DFT results

Compound; Space group; Case; measured; Functional; Remark; Result
In5Al3N4As4; R3m; on the lattice of Ga5Al3N4As4; -; MS-B86bl; -; calculated bandgap 0.00 eV
CoIn₂TiO₆ (cobalt indium titanium oxide); R3; -; -; r²SCAN; -; formation enthalpy -2.14 eV atom⁻¹
Sb4S3Se2Te; P3m1; -; -; MACE-MPA-0+D3(BJ) (machine-learned potential); -; formation enthalpy -0.29 eV atom⁻¹
As₄Te₃S₃; Cm; (001) in-plane biaxial strain of -1.2%; -; HSE06+D3; -; "calculated minimum direct band gap 1.407 eV; E_strained − E_unstrained 1.806 meV atom⁻¹; average in-plane stress (tensile positive) -0.816 GPa"
Mn5Si2; C2/m; -; Mn5Si2 (P41212): volume 12.35 Å³/atom (diffraction); PBEsol; -; volume per atom 10.6 Å³/atom
N; R3̄c; under 2 GPa; N2 (Pa-3): optical gap 8.5 eV (film, 6 K, VUV absorption); GW (G₀W₀@HSE06); -; calculated minimum direct band gap 13.06 eV
SrCa₂Ga₄ intermetallic; Immm; -; -; SevenNet-0 (machine-learned potential); -; softest optical mode frequency at q = 0 (negative if unstable) 50.62 cm-1
MnCoF6; R-3; -; -; HSE06; not the ground state; highest spin magnetic moment among all atomic sites 2.728 μB
NaInAs (sodium indium arsenide); C2/m; -; -; LDA; -; density of states within about 0.2 eV of the Fermi energy 0.113 states/eV per atom
L12 Cu3Ag; Pm-3m; -; -; r²SCAN; -; "density of states within about 0.2 eV of the Fermi energy 0.296 states/eV per atom; GH 48.80 GPa; VRH Young's modulus 131.5 GPa; elastic tensor component C11 180.1 GPa; elastic tensor component C12 125.7 GPa; elastic tensor component C44 72.15 GPa"
V₄Mo₃Ru₂ intermetallic; P3̄m1; -; -; LDA; -; density of states within about 0.2 eV of the Fermi energy 0.735 states/eV per atom
CsUZrTe5; Pmma; -; -; r²SCAN; doubtful; net magnetization 0.26 Bohr magnetons per atom
PdAsSe; P2₁3; -; volume 18.87 Å³/atom (diffraction); MACE-MPA-0 (machine-learned potential); -; volume per atom 19.3 Å³/atom
Ag₂CdSiO₄; I4̄; -; -; LDA; -; calculated bandgap 0.00 eV
Rh₂MnSe₆ (rhodium manganese selenide); C2/m; -; -; PBEsol; -; ⟨d⟩ from the Mn site to its 6 NNs 2.406 Å
Sn₅S₆Te₄; P3m1; -; -; r²SCAN+D3(BJ); -; "a 3.830 Å; cell length c 31.35 Å; density ρ 5.403 g cm⁻³; average nearest-neighbor distance ⟨dNN⟩ 2.696 Å; min. Te–1NN distance 2.882 Å; maximum distance from Te to its first-shell neighbors 2.893 Å"
ZnGeSe; P3m1; keeping the HgGeSe lattice; -; r²SCAN+rVV10; -; "average nearest-neighbor distance ⟨dNN⟩ 2.741 Å; ⟨d⟩ from the Zn site to its 6 NNs 3.116 Å"
MgSn₂O₃ (magnesium tin oxide); C2/m; (001) in-plane biaxial strain of -2%; -; PET-MAD-S 1.6+D3(BJ) (machine-learned potential); -; volume per atom 16.0 Å³/atom
A15 Cr₃Rh; -; ε_biax = +1% in the (001) plane, all other strains zero; unstrained Cr3Rh (A15, Pm-3n): band gap 0 eV (a metal, no gap); PBEsol; -; calculated bandgap 0.00 eV
Pd5TlSb; P4/mmm; -; -; BEEF-vdW; -; density of states within about 0.2 eV of the Fermi energy 0.218 states/eV per atom
RuIrAg₃Al₅ intermetallic; Cm; -; -; HSE06; -; formation enthalpy -0.37 eV atom⁻¹
TaSn₂Pt₂Se₁₀ (tantalum tin platinum selenide); P3̄m1; uniaxially strained by +0.8% along [11̄00]; -; HSE06+D3(BJ); -; calculated bandgap 0.00 eV
TiAgAl₃ intermetallic; P3m1; under 15 GPa; -; r²SCAN; -; volume change -11.46 %
TiRhCoGe (titanium rhodium cobalt germanide); R3m; ε_biax = +1.6% in the (0001) plane, all other strains zero; -; PBEsol; -; "highest spin magnetic moment among all atomic sites 1.201 μB; average in-plane stress (tensile positive) 7.038 GPa"